Simulation summary

With MACE-MPA-0 (machine-learned potential), we obtain for Zr<sub>2</sub>InB (P6<sub>3</sub>/mmc) a lowest zone-centre optic mode frequency (negative when imaginary) of 51.20 cm-1.

With DFT-PBE, we obtain for YSc<sub>2</sub>InN<sub>4</sub> (I-4m2) (-2% biaxial strain parallel to (001)) an ε<sub>⊥</sub> (normal to the (001) plane) of 1.487 %.

With DFT-PBEsol, we obtain for MoGa<sub>4</sub> (Immm) (external pressure of 4 GPa) a unit-cell edge length a of 3.792 angstrom, a unit-cell parameter b of 5.846 angstrom, a length of lattice vector c of 7.353 angstrom, a ρ of 7.636 g/cm³, a mean NN distance of 2.417 angstrom and a minimum first-shell distance around Mo of 2.784 angstrom.

Calculations on CaTiO<sub>3</sub> (P4mm) with DFT-PBE yield an atomic volume of 13 Å³/atom. When CaTiO3 (Pnma) is measured, the volume is 11.18 Å³/atom (diffraction).

Calculations on V<sub>2</sub>SSe<sub>3</sub> (P3m1) (-2% biaxial strain parallel to (0001)) with PBE+D3(BJ) yield an atomic volume of 18 Å³/atom.

Calculations on Cd8SSeTe6 (Pmm2) (+1% biaxial strain in the (100) plane, other dimensions held) with Stillinger-Weber (force field) yield a strain energy per atom of 2.056 meV atom⁻¹ and an average in-plane stress (tensile positive) of 1.025 GPa.

With DFT-PBEsol, we obtain for ScGe2TaO6 (Fm-3m) a calculated minimum direct band gap of 1.649 eV.

Calculations on an ultrathin sheet of MoSe<sub>2</sub> (biaxial in-plane strain ε = -0.5%) with MACE-MPA-0+D3(BJ) (machine-learned potential) yield a strain energy per atom of 0.688 meV atom⁻¹ and a mean in-plane 2D stress (positive = tensile) of -0.726 N/m.

With DFT-PBEsol, we obtain for Sn2Si3Ge5 (Imm2) (+1.5% uniaxial strain along [010]) a strain energy per atom of 1.864 meV atom⁻¹ and a uniaxial tensile stress (negative in compression) of 1.702 GPa.

Calculations on tetragonal zircon BiVO4 (I41/amd) (-1.2% biaxial strain in the (001) plane) with MACE-MPA-0 (machine-learned potential) yield a strain energy per atom of 2.363 meV atom⁻¹ and an average in-plane stress (tensile positive) of -2.205 GPa.

Calculations on Mg<sub>3</sub>ZnSe<sub>4</sub> (Cm) with DFT-PBE yield a bulk modulus of 47 GPa.

With HSE06@PBE, we obtain for RbKTa<sub>2</sub>O<sub>6</sub> (Amm2) a calculated E<sub>g</sub> of 3.9 eV.

With MACE-MPA-0 (machine-learned potential), we obtain for Pb<sub>2</sub>SnZrO<sub>6</sub> (P4/mmm) a lowest zone-centre optic mode frequency (negative when imaginary) of -124.2 cm-1.

Calculations on GaAl<sub>2</sub>N<sub>3</sub> (Cm) (-1% biaxial strain parallel to (001)) with DFT-PBE yield an atomic volume of 11 Å³/atom.

Calculations on wurtzite InP with DFT-PBEsol yield a Hill shear modulus of 31.81 GPa, an aggregate Young's modulus Y (VRH) of 82.38 GPa, an elastic constant C<sub>11</sub> of 113.0 GPa, an elastic constant C<sub>12</sub> of 49.28 GPa and an elastic constant C<sub>13</sub> of 36.91 GPa. Measurements on InP (F-43m) find a shear modulus of 34.3 GPa (isotropic average of measured elastic constants) and a Young's modulus of 86 GPa.

Calculations on Pb<sub>2</sub>SnTiO<sub>6</sub> (I4mm) with DFT-PBE yield an atomic volume of 15 Å³/atom.

Calculations on Nb<sub>3</sub>Cr<sub>2</sub>N<sub>5</sub> (C2/m) with DFT-HSE06 yield a net spin moment of 0.5 μ_B/atom.

With DFT-PBE, we obtain for PtIr3 (P2/m) an electronic DOS in a window of about ±0.2 eV centered on the Fermi energy of 1.301 states/eV per atom and an average electron speed at the Fermi level of 4.659 10⁵ m/s.

Calculations on GeCSi<sub>10</sub> (Cm) (+1.12% shear deformation between [010] and [001]) with r2SCANh yield a calculated E<sub>g</sub> of 0.6 eV.

With r2SCAN+D3(BJ), we obtain for Al2PAs (R3m) a heat of formation of -0.7 eV atom⁻¹.

With rSCAN, we obtain for Pb<sub>2</sub>ScNbO<sub>6</sub> (P4/mmm) (remark: doubtful) an electron effective mass of 0.45 m_0.

Calculations on Ba<sub>2</sub>YbSbO<sub>6</sub> (Fm-3m) with DFT-PBE yield a bulk modulus of 135 GPa.

With DFT-r2SCAN, we obtain for Cu<sub>2</sub>ZnO<sub>4</sub> (I4<sub>1</sub>/a) an atomic volume of 10 Å³/atom.

Calculations on Ir<sub>2</sub>CoNi<sub>5</sub>Si<sub>8</sub> (Pm) (uniaxially strained by -2% along [010]) with DFT-PBE yield an electronic DOS in a window of about ±0.4 eV centered on the Fermi energy of 0.331 states/eV per atom, a strain energy per atom of 0.972 meV atom⁻¹ and a uniaxial tensile stress (negative in compression) of -1.456 GPa.

Calculations on Ge<sub>5</sub>Si (P-3m1) (-2% biaxial strain parallel to (0001)) with DFT-PBEsol yield an atomic volume of 22 Å³/atom.

With DFT-PBEsol, we obtain for NdPt<sub>2</sub>Si<sub>2</sub> (I4/mmm) an electronic DOS in a window of about ±0.2 eV centered on the Fermi energy of 1.550 states/eV per atom, a spin polarisation of the electronic states near the Fermi level of 49.69 % and a largest on-site spin moment of 2.997 μ_B.

With r2SCAN+rVV10, we obtain for TiHf<sub>2</sub>NbC<sub>4</sub> (C2/m) a calculated E<sub>g</sub> of 0.0 eV.

Calculations on FeCo<sub>2</sub>Ni (P4/mmm) with DFT (LDA) yield a net spin moment of 1.5 μ_B/atom.

Calculations on InGaAs<sub>2</sub> (P-4m2) (with the lattice vectors of InGaP<sub>2</sub>) with DFT (LDA) (remark: without LO-TO splitting) yield a maximum zone-center phonon frequency (no LO-TO splitting) of 297 cm-1.

Calculations on Nb<sub>2</sub>Cd<sub>3</sub>As<sub>4</sub> (P-43m) with MACE-MPA-0 (machine-learned potential) yield a lowest zone-centre optic mode frequency (negative when imaginary) of -30.95 cm-1.

Calculations on hexagonal-diamond Ge with DFT-PBE yield an atomic volume of 24 Å³/atom. When Ge (Fd-3m) is measured, the volume is 22.64 Å³/atom (298 K, diffraction).

With MACE-MPA-0 (machine-learned potential), we obtain for NaTe<sub>2</sub>O<sub>6</sub> (Fd-3m) a heat of formation of -1.2 eV atom⁻¹.